formula & symmetry & system & functional & remark & mean atomic volume [Å3/atom] & experimental value \\
\hline
Li2HgSiS3Se & Cm & Cm order with 67% unlike pairs & HSE06 hybrid DFT & - & 21.4 & - \\
Ag4InSn2Sb & #25 & - & DFT (PBEsol) & - & 21.4 & - \\
Cu4Ag2Al9 & #12 & under uniaxial strain of +0.75% in the [010] direction & N12 & - & 14.7 & - \\
Ni2In-type Co2Ge & - & - & PET-OMat-S (machine-learned potential) & - & 11.6 & - \\
BiTiF6 & #148 & under uniaxial strain of -0.75% in the [0001] direction & PET-OMat-S (machine-learned potential) & doubtful: it relaxed to a cell whose proportions differ from the given one's by over 8% & 18.1 & - \\
CuAuSn8 & #21 & (010) plane strained biaxially by -0.8% & r2SCAN meta-GGA & - & 24.5 & - \\
KV2Br6 & P-31m & spins alternating (0001) planes & DFT (PBEsol) & - & 30.5 & - \\
V3IrN & #221 & - & r2SCAN meta-GGA & - & 11.8 & - \\
Pt4Cu3 & #146 & - & EAM (force field) & - & 13.1 & - \\
Bi2Te3 & #12 & under an applied pressure of 1 GPa & rev-vdW-DF2 & - & 32.9 & Bi2Te3 (R-3m) at ambient pressure: volume 33.95 Å³/atom (diffraction) \\
Mo5V3 & #65 & - & DFT (PBEsol) & - & 14.4 & - \\
MgSc3S & #65 & - & MACE-MPA-0 (machine-learned potential) & - & 22.7 & - \\
Na2PbSiSe4 & #121 & - & HSE06 hybrid DFT & - & 31.1 & - \\
alpha-cristobalite GeO2 & - & under uniaxial strain of -1% in the [100] direction & DFT (PBEsol) & - & 14.7 & unstrained GeO2 (P42/mnm): volume 9.26 Å³/atom (diffraction) \\
LaO2 & #12 & - & DFT (PBEsol) & - & 15.1 & - \\
RePd12 & Im-3 & - & r2SCAN-L & - & 15.8 & - \\
ordered Mg0.2Zn0.8Se & #139 & - & PET-OMat-S (machine-learned potential) & - & 19.7 & - \\
ordered Bi2Se0.5S0.5 & #164 & - & rVV10 & - & 31.4 & - \\
γ-InSe & #160 & - & r2SCAN+D3(BJ) & - & 29.6 & - \\
WPt7 & Fm-3m & - & DFT (PBEsol) & - & 15.1 & - \\
Ir6SnGe & P4/nbm & - & r2SCAN meta-GGA & - & 15.1 & - \\
RuNb2Cr2N5 & Imm2 & - & DFT (PBEsol) & - & 9.5 & - \\
Mg4CuGa & #97 & under an applied pressure of 2 GPa & PET-MAD-S 1.6 (machine-learned potential) & - & 18.3 & - \\
Co3Ni & #187 & under an applied pressure of 8 GPa & MEAM (force field) & - & 10.6 & - \\
CsH & Pm-3m & - & DFT (PBEsol) & - & 26.0 & CsH (Fm-3m): volume 32.40 Å³/atom (diffraction) \\
wurtzite AlAs & P63mc & - & PET-MAD-S 1.6 (machine-learned potential) & - & 22.9 & AlAs (F-43m): volume 22.67 Å³/atom (diffraction) \\
ZnTa4In5 & #123 & - & DFT (PBEsol) & - & 19.1 & - \\
chalcopyrite ZnGeAs2 & I-42d & +2% biaxial strain in the (100) plane & SevenNet-0 (machine-learned potential) & - & 23.8 & unstrained ZnGeAs2 (I-42d): volume 22.40 Å³/atom (diffraction) \\
Co2NiAl4 & #166 & - & DFT-LDA & - & 12.3 & - \\
NbCrP & #189 & - & DFT (PBEsol) & - & 13.1 & - \\
Ga2Sn4BiAs & #39 & (001) plane strained biaxially by +3.6% & HSE06 hybrid DFT & - & 32.6 & - \\
Cr3Si-type Mo3Pt & - & under an applied pressure of 20 GPa & DFT-LDA & - & 14.1 & Mo3Pt (Pm-3n) at ambient pressure: volume 15.50 Å³/atom (diffraction) \\